Simulation summary

Q: What does PBEsol give for rock-salt ZrN (space group No. 225) (+3% uniaxial strain along [111])?
A: The phonon-limited basal-plane resistivity at room temperature is 12.13 micro-ohm cm, the c-axis electron-phonon resistivity at room temperature is 12.63 micro-ohm cm, the EPC constant λ is 0.701 and the electronic mean free path at room temperature is 5.878 nm.
Measurements on unstrained ZrN (Fm-3m) find an electron–phonon coupling constant of 0.627 (by McMillan's formula from the critical temperature). Measurements on unstrained ZrN (fcc, Fm-3m) find a resistivity of 21 μΩ cm.

Q: What does r²SCAN give for CaAgGa2Ge (calcium silver gallium germanide) (space group No. 107)?
A: The phonon-limited basal-plane resistivity at room temperature is 13.79 micro-ohm cm, the c-axis electron-phonon resistivity at room temperature is 89.77 micro-ohm cm, the EPC constant λ is 0.363 and the electronic mean free path at room temperature is 12.28 nm.

Q: What does PBEsol give for D022 VNi3 (space group No. 139)?
A: The phonon-limited basal-plane resistivity at room temperature is 14.13 micro-ohm cm, the c-axis electron-phonon resistivity at room temperature is 13.53 micro-ohm cm, the EPC constant λ is 0.190 and the electronic mean free path at room temperature is 9.264 nm.

Task: estimate the r²SCAN result for intermetallic Ti2PtAuIn2 (space group No. 187).
Answer: phonon-limited basal-plane resistivity at room temperature 77.59 micro-ohm cm, c-axis electron-phonon resistivity at room temperature 18.11 micro-ohm cm, EPC constant λ 0.571 and electronic mean free path at room temperature 3.066 nm

Task: estimate the r²SCAN result for intermetallic WTaAl10 (space group No. 149).
Answer: phonon-limited basal-plane resistivity at room temperature 13.90 micro-ohm cm, c-axis electron-phonon resistivity at room temperature 23.80 micro-ohm cm, EPC constant λ 0.177 and electronic mean free path at room temperature 18.38 nm

Q: What does PBEsol give for TiNbP2 (space group R3m) (on the lattice of ScNbP2)?
A: The phonon-limited basal-plane resistivity at room temperature is 52.18 micro-ohm cm, the c-axis electron-phonon resistivity at room temperature is 42.04 micro-ohm cm, the EPC constant λ is 0.569 and the electronic mean free path at room temperature is 2.984 nm.

Task: estimate the r²SCAN result for Hf2TiNbN4 (hafnium titanium niobium nitride) (space group No. 156).
Answer: phonon-limited basal-plane resistivity at room temperature 157.6 micro-ohm cm, c-axis electron-phonon resistivity at room temperature 26.29 micro-ohm cm, EPC constant λ 0.787 and electronic mean free path at room temperature 3.018 nm

Task: estimate the r²SCAN result for LaPd2Sb (space group R-3m).
Answer: phonon-limited basal-plane resistivity at room temperature 22.43 micro-ohm cm, c-axis electron-phonon resistivity at room temperature 57.96 micro-ohm cm, EPC constant λ 0.464 and electronic mean free path at room temperature 6.567 nm

Task: estimate the PBEsol result for Co2Si2Ge (space group No. 164) (on the lattice of Co2Ga2Ge).
Answer: phonon-limited basal-plane resistivity at room temperature 34.39 micro-ohm cm, c-axis electron-phonon resistivity at room temperature 79.74 micro-ohm cm, EPC constant λ 0.351 and electronic mean free path at room temperature 5.463 nm

Q: What does r²SCAN give for Mg6In2C (magnesium indium carbide) (space group No. 123)?
A: The phonon-limited basal-plane resistivity at room temperature is 10.12 micro-ohm cm, the c-axis electron-phonon resistivity at room temperature is 24.84 micro-ohm cm, the EPC constant λ is 0.313 and the electronic mean free path at room temperature is 13.80 nm.

Q: What does r²SCAN give for PtPdNi2Si2 (platinum palladium nickel silicide) (space group No. 99)?
A: The phonon-limited basal-plane resistivity at room temperature is 10.11 micro-ohm cm, the c-axis electron-phonon resistivity at room temperature is 12.82 micro-ohm cm, the EPC constant λ is 0.124 and the electronic mean free path at room temperature is 26.30 nm.

Q: What does r²SCAN give for CaScSb (space group P4/nmm) (remark: doubtful)?
A: The phonon-limited basal-plane resistivity at room temperature is 86.09 micro-ohm cm, the c-axis electron-phonon resistivity at room temperature is 90.46 micro-ohm cm, the EPC constant λ is 0.297 and the electronic mean free path at room temperature is 5.153 nm.

Task: estimate the r²SCAN result for Zr4AlAsN2 (space group No. 187).
Answer: phonon-limited basal-plane resistivity at room temperature 44.21 micro-ohm cm, c-axis electron-phonon resistivity at room temperature 68.53 micro-ohm cm, EPC constant λ 0.453 and electronic mean free path at room temperature 5.382 nm

Q: What does r²SCAN give for intermetallic ZrNi2Sn (space group No. 194)?
A: The phonon-limited basal-plane resistivity at room temperature is 26.81 micro-ohm cm, the c-axis electron-phonon resistivity at room temperature is 83.81 micro-ohm cm, the EPC constant λ is 0.377 and the electronic mean free path at room temperature is 5.862 nm.

Q: What does PBEsol give for intermetallic RuCuAl2 (space group No. 160) (on the lattice of AgCuAl2)?
A: The phonon-limited basal-plane resistivity at room temperature is 55.62 micro-ohm cm, the c-axis electron-phonon resistivity at room temperature is 19.98 micro-ohm cm, the EPC constant λ is 0.690 and the electronic mean free path at room temperature is 3.555 nm.

Task: estimate the r²SCAN result for Ca2RhN2 (calcium rhodium nitride) (space group No. 139).
Answer: phonon-limited basal-plane resistivity at room temperature 52.41 micro-ohm cm, c-axis electron-phonon resistivity at room temperature 26.62 micro-ohm cm, EPC constant λ 0.362 and electronic mean free path at room temperature 5.824 nm

Task: estimate the r²SCAN result for Ti2CN (space group No. 156).
Answer: phonon-limited basal-plane resistivity at room temperature 19.84 micro-ohm cm, c-axis electron-phonon resistivity at room temperature 26.43 micro-ohm cm, EPC constant λ 0.537 and electronic mean free path at room temperature 5.909 nm

Task: estimate the r²SCAN result for VWGe (vanadium tungsten germanide) (space group No. 189) (remark: doubtful).
Answer: phonon-limited basal-plane resistivity at room temperature 278.0 micro-ohm cm, c-axis electron-phonon resistivity at room temperature 119.3 micro-ohm cm, EPC constant λ 0.867 and electronic mean free path at room temperature 1.356 nm

Q: What does r²SCAN give for Ni3Ge (nickel germanide) (space group No. 194)?
A: The phonon-limited basal-plane resistivity at room temperature is 22.56 micro-ohm cm, the c-axis electron-phonon resistivity at room temperature is 7.321 micro-ohm cm, the EPC constant λ is 0.208 and the electronic mean free path at room temperature is 9.918 nm.

Task: estimate the PBEsol result for LaCoSi3 (lanthanum cobalt silicide) (space group No. 107).
Answer: phonon-limited basal-plane resistivity at room temperature 24.42 micro-ohm cm, c-axis electron-phonon resistivity at room temperature 33.15 micro-ohm cm, EPC constant λ 0.360 and electronic mean free path at room temperature 7.141 nm

Task: estimate the PBEsol result for intermetallic CuZn3 (space group No. 139).
Answer: phonon-limited basal-plane resistivity at room temperature 3.976 micro-ohm cm, c-axis electron-phonon resistivity at room temperature 4.314 micro-ohm cm, EPC constant λ 0.273 and electronic mean free path at room temperature 22.48 nm

Q: What does r²SCAN give for ZnCu6Si (zinc copper silicide) (space group No. 187)?
A: The phonon-limited basal-plane resistivity at room temperature is 8.268 micro-ohm cm, the c-axis electron-phonon resistivity at room temperature is 4.964 micro-ohm cm, the EPC constant λ is 0.288 and the electronic mean free path at room temperature is 14.88 nm.

Q: What does r²SCAN give for MoAlSi (space group P3212) (on the lattice of TaAlSi)?
A: The phonon-limited basal-plane resistivity at room temperature is 98.08 micro-ohm cm, the c-axis electron-phonon resistivity at room temperature is 41.64 micro-ohm cm, the EPC constant λ is 0.477 and the electronic mean free path at room temperature is 3.215 nm.

Q: What does PBEsol give for Hf2N (hafnium nitride) (space group No. 141)?
A: The phonon-limited basal-plane resistivity at room temperature is 43.39 micro-ohm cm, the c-axis electron-phonon resistivity at room temperature is 33.75 micro-ohm cm, the EPC constant λ is 0.448 and the electronic mean free path at room temperature is 4.991 nm.

Q: What does r²SCAN give for intermetallic Sc2Au3In2 (space group No. 166) (on the lattice of Sc2Rh3In2)?
A: The phonon-limited basal-plane resistivity at room temperature is 95.84 micro-ohm cm, the c-axis electron-phonon resistivity at room temperature is 22.84 micro-ohm cm, the EPC constant λ is 0.906 and the electronic mean free path at room temperature is 3.311 nm.

Q: What does PBEsol give for intermetallic Ir5CuAl4 (space group No. 123) (on the lattice of Ni5CuAl4)?
A: The phonon-limited basal-plane resistivity at room temperature is 3.490 micro-ohm cm, the c-axis electron-phonon resistivity at room temperature is 11.38 micro-ohm cm, the EPC constant λ is 0.159 and the electronic mean free path at room temperature is 57.07 nm.

Task: estimate the r²SCAN result for SrCu2GeSi (space group I4mm) (on the lattice of SrAg2GeSi).
Answer: phonon-limited basal-plane resistivity at room temperature 25.91 micro-ohm cm, c-axis electron-phonon resistivity at room temperature 15.87 micro-ohm cm, EPC constant λ 0.517 and electronic mean free path at room temperature 6.824 nm

Q: What does r²SCAN give for Ti4GaGe (titanium gallium germanide) (space group No. 123) (on the lattice of V4GaGe)?
A: The phonon-limited basal-plane resistivity at room temperature is 46.89 micro-ohm cm, the c-axis electron-phonon resistivity at room temperature is 40.34 micro-ohm cm, the EPC constant λ is 0.367 and the electronic mean free path at room temperature is 4.169 nm.

Q: What does r²SCAN give for BaIrAs2 (barium iridium arsenide) (space group No. 166)?
A: The phonon-limited basal-plane resistivity at room temperature is 36.33 micro-ohm cm, the c-axis electron-phonon resistivity at room temperature is 85.34 micro-ohm cm, the EPC constant λ is 0.573 and the electronic mean free path at room temperature is 4.541 nm.

Q: What does r²SCAN give for HfRhP (hafnium rhodium phosphide) (space group No. 189) (remark: doubtful)?
A: The phonon-limited basal-plane resistivity at room temperature is 235.6 micro-ohm cm, the c-axis electron-phonon resistivity at room temperature is 178.0 micro-ohm cm, the EPC constant λ is 0.765 and the electronic mean free path at room temperature is 2.015 nm.

Task: estimate the r²SCAN result for intermetallic Ca3ZnAg2 (space group No. 123).
Answer: phonon-limited basal-plane resistivity at room temperature 17.72 micro-ohm cm, c-axis electron-phonon resistivity at room temperature 16.00 micro-ohm cm, EPC constant λ 0.492 and electronic mean free path at room temperature 6.866 nm

Q: What does r²SCAN give for Sc6Al2CN (space group No. 225) (+2.4% uniaxial strain along [111], other dimensions held)?
A: The phonon-limited basal-plane resistivity at room temperature is 23.23 micro-ohm cm, the c-axis electron-phonon resistivity at room temperature is 22.89 micro-ohm cm, the EPC constant λ is 0.106 and the electronic mean free path at room temperature is 13.99 nm.